## HfZr2Pd4As4 (Pm), +2.25% uniaxial strain along [001]
HSE06 results
calculated band gap: 0.00 eV

## KLaTi2O6 (P4/mmm)
r²SCAN results
a-axis lattice constant: 3.906 Å
c-axis lattice parameter: 7.839 Å
mass density: 5.133 g/cm^3
mean nearest-neighbor separation: 2.101 Å

## CF5NS2 (P-1), at 4.5 GPa
HSE06+D3 results
a-axis lattice constant: 4.551 Å
length of lattice vector b: 6.791 Å
c-axis lattice parameter: 7.224 Å
mass density: 2.771 g/cm^3
mean nearest-neighbor separation: 1.488 Å
shortest bond length from F to its first coordination sphere: 1.565 Å
experiment: CF5NS2 (P-1): a = 4.851, b = 7.407, c = 7.946 Å (single crystal, low-temperature single-crystal X-ray diffraction, on the paper's own axes)

## TaMo3Se6Te2 (Cm), +2% uniaxial strain along [100]
HSE06+D3(BJ) results
calculated band gap: 0.00 eV

## chlorine (Pbca), pressure: 2 GPa
HSE12s results
average electron effective mass: 2.34 m0

## Cs2SCl2Br4 (I4/mmm)
r²SCAN results
E<sub>f</sub>: -1.13 eV per atom

## Sn<sub>3</sub>PbO<sub>8</sub> (Pm), biaxially strained by -1% in the (001) plane
MACE-MPA-0 (machine-learned potential) results
remark: doubtful: it relaxed to a cell whose proportions differ from the given one's by over 8%
average volume per atom: 13.2 A^3/atom

## Ta2PtSi2 (Immm)
OFR2 results
electronic density of states near the Fermi level (within about 0.2 eV): 0.303 states/eV per atom

## In<sub>6</sub>N<sub>3</sub>PAs<sub>2</sub> (P3m1), P3m1 ordered phase, 33% dissimilar pairs
r²SCAN results
average volume per atom: 21.1 A^3/atom

## CsCdBiBr<sub>6</sub> (P-31c)
HSE06 results
E<sub>f</sub>: -1.21 eV per atom

## Nb<sub>3</sub>SnC (Cmcm), biaxially strained by +3% in the (100) plane
PBEsol results
calculated band gap: 0.00 eV

## TiPd<sub>6</sub>Ge<sub>6</sub> (P6/mmm)
PBEsol+SOC results
electronic density of states near the Fermi level (within about 0.4 eV): 0.566 states/eV per atom
largest atomic spin magnetic moment: 0.668 Bohr magnetons
maximum absolute local orbital moment: 0.039 Bohr magnetons